Calculated properties

When C20H16 (space group No. 2) is calculated with LDA, the computed smallest direct gap is 2.835 eV.
When Ba3Cu2P4 (space group No. 12) is calculated with HISS (remark: doubtful), the density of states within about 0.2 eV of the Fermi level is 0.305 states/eV per atom.
When bcc Nb (-1% uniaxial strain along [001]) is calculated with GFN1-xTB (tight binding), the volume is 19 Å³/atom. When unstrained Nb (Im-3m) is measured, the volume is 17.98 Å³/atom (diffraction).
We ran DD-RSH-CAM on C13H16Ru (space group No. 2) and found that its computed smallest direct gap is 5.624 eV.
When Si2GeC3 (space group No. 8) (+1.6% biaxial strain in the (100) plane) is calculated with r²SCAN, the computed band gap is 2.0 eV.
When Nb12WO33 (space group No. 5) (-1% biaxial strain in the (100) plane) is calculated with HSE06, the longest distance from Nb to its first shell of neighbours is 2.281 Å and the strain normal to the (100) plane is 1.103 %.
When Ag5Si (space group No. 38) is calculated with GGA-PBEsol, the volume is 16 Å³/atom.
When MgBi2O6 (space group No. 162) is calculated with HSE06, the computed band gap is 1.8 eV. Experiment gives MgBi2O6 (trirutile, P42/mnm) a band gap of 1.61 eV.
We ran PET-OMat-S+D3(BJ) (machine-learned potential) on C6H8O2 (space group No. 15) and found that its lowest optical phonon at the zone centre (negative if imaginary) is 39.07 cm⁻¹.
We ran HSE06+D3 on C2H6O6 (space group No. 14) (at 3 GPa) and found that its lowest optical phonon at the zone centre (negative if imaginary) is 69.89 cm⁻¹.
When MgHF (space group Ima2) is calculated with DD-r²SCANH, the computed band gap is 8.2 eV.
We ran PET-OMAD-S (machine-learned potential) on pyrochlore Ca2Ta2O7 (-1% biaxial strain in the (001) plane) and found that its energy relative to the unstrained cell is 2.344 meV/atom and its mean in-plane stress, positive in tension is -2.962 GPa.